Formula & Space group & System & experiment & Method & Remark & Result \\
\hline
CuRbO$_2$ & Cmcm & (100) face, 4.9 Å film & - & LDA & - & theoretical direct band gap 1.328 eV \\
MnK$_2$GeF$_6$ & R$\bar{3}$ & (10$\bar{1}$0) face, 5.2 Å film & - & GGA-PBEsol & - & surface energy γ 0.2 J/m2 \\
ordered Hf$_{1.5}$Zr$_{0.5}$CTe & P3m1 & neutral V$_{\mathrm{Zr}}$ center, 32-atom cell, from the pure elements & - & r²SCAN & - & formation energy E$_f$ 3.7 eV \\
CuB2SnO6 & P-1 & S substituting for O (site 1 of 3), 1 in 18 & - & r²SCAN & - & theoretical maximum gap around the Fermi energy 1.477 eV; theoretical gap between the highest occupied and lowest unoccupied levels 0.770 eV \\
VH4O2ICl & Cm & - & - & PBEsol+SOC & not the ground state; doubtful & effective mass of electrons 1.17 m_e \\
Bi$_5$Ba & Immm & (100) face, 10.1 Å film & - & r²SCAN & - & work function 3.5 eV \\
NiCoSi$_2$ & P2$_1$ & (100) face, 13.2 Å film & - & r2SCAN+rVV10 & doubtful: it includes the strain energy of another functional's geometry & surface energy γ 2.3 J/m2 \\
full-Heusler Co$_2$FeGe & - & Cr$_{\mathrm{Fe}}$ center, 1 in 8 & - & r2SCAN+rVV10 & doubtful: it includes the strain energy of another functional's geometry & ΔE$_{sub}$ 0.2 eV \\
NiCo & Pnma & - & - & r²SCAN & - & cell volume per atom 11 Å3/atom \\
LiCs$_2$PO$_4$ & Cmc2$_1$ & neutral H$_{\mathrm{i}}$ center, 32-atom cell & - & GGA-PBEsol & doubtful: the cell's symmetry or starting geometry may have kept it from a lower structure & largest local magnetic moment (spin contribution) 0.055 μB \\
IrRuSrSi$_2$ & I$\bar{4}$m2 & (100) face, 6.2 Å film & - & HSE06 & - & work function 3.9 eV \\
Ag$_2$GeS$_3$ & Cmc2$_1$ & - & band gap = 1.98 eV (optical absorption edge) & r²SCAN & - & theoretical band gap 0.9 eV \\
NiSe4S2F2 & Cm & - & - & rev-vdW-DF2 & - & density 4.310 g/cm³; average nearest-neighbor distance 2.085 Å; a-axis length 8.116 Å; b 11.56 Å; ∠(a, c) of the conventional cell 106.2 °; average distance between S and its 2 nearest neighbours 2.240 Å \\
Cd$_6$SSe$_2$Te$_3$ & C222 & I$_{\mathrm{Se}}$ center, 1 in 4 & - & r²SCAN & - & a-axis length 6.414 Å; b 19.23 Å; c 6.326 Å; average distance from the impurity site to the 4 nearest atoms 3.084 Å; ΔV/V (per-atom volumes) 3.910 % \\
Sc2HfRh9 & P4/mmm & Zr substituting for Sc, 1 in 8 & - & r2SCAN+SOC & doubtful: it includes the strain energy of another functional's geometry & ΔE$_{sub}$ -0.3 eV \\
CaMgGa2Al & I-4m2 & - & - & r²SCAN & - & E$_f$ -0.4 eV per atom \\
ordered CdGe$_{0.5}$Si$_{0.5}$P$_2$ & I$\bar{4}$ & - & - & r²SCAN & - & theoretical band gap 1.6 eV \\
ordered Cd$_{0.5}$Hg$_{0.5}$S$_{0.25}$Se$_{0.75}$ & R3m & Br$_{\mathrm{Se}}$ center (next to 3 Cd and 1 Hg), 1 in 12 & - & PET-OMAD-S (machine-learned potential) & - & ΔE$_{sub}$ -0.3 eV \\
LiNbO3-type lithium tantalate & - & - & C44 = 94 GPa (single crystal, 298 K), Poisson's ratio = 0.207 (trigonal, 298 K, Hill average of measured adiabatic single-crystal elastic constants), longitudinal speed of sound = 6.19 km/s (acoustic velocity for backward Brillouin scattering), transverse speed of sound = 3.514 km/s (trigonal, 298 K, Hill average of single-crystal elastic constants), Debye temperature = 527.6 K (trigonal, 298 K, from elastic constants, Hill average of single-crystal elastic constants) & LDA & - & C44 104.4 GPa; Hill-averaged Poisson ratio 0.219; v$_L$ (polycrystal) 5.908 km/s; transverse wave speed c$_T$ in a polycrystalline solid 3.544 km/s; elastic-constant Debye temperature T$_D$ 538.5 K \\
Mo$_2$W$_2$TiTa & I4/mmm & - & - & GGA-PBEsol & - & incompressibility 254 GPa \\
Al$_3$CuAg & I4mm & neutral Cu$_{\mathrm{Ag}}$ center, 45-atom cell, from the pure elements & - & SG4 & doubtful: it includes the strain energy of another functional's geometry & formation energy E$_f$ -0.1 eV \\
CrMo$_4$Ta$_3$ & P4/mmm & Fe$_{\mathrm{Cr}}$ center, 1 in 4 & - & r²SCAN & - & ΔE$_{sub}$ 0.2 eV \\
V$_{2}$MoCr & P4/mmm, tetragonal & neutral Cr vacancy (Vac$_{\mathrm{Cr}}$), 32-atom cell, μ$_{i}$ = μ$_{i}$(pure element) & - & r²SCAN & - & formation energy E$_f$ 3.0 eV \\
strontium peroxide (SrO$_2$) & Cmcm & (100) face, 12.9 Å film & - & GGA-PBEsol & - & IP 4.1 eV \\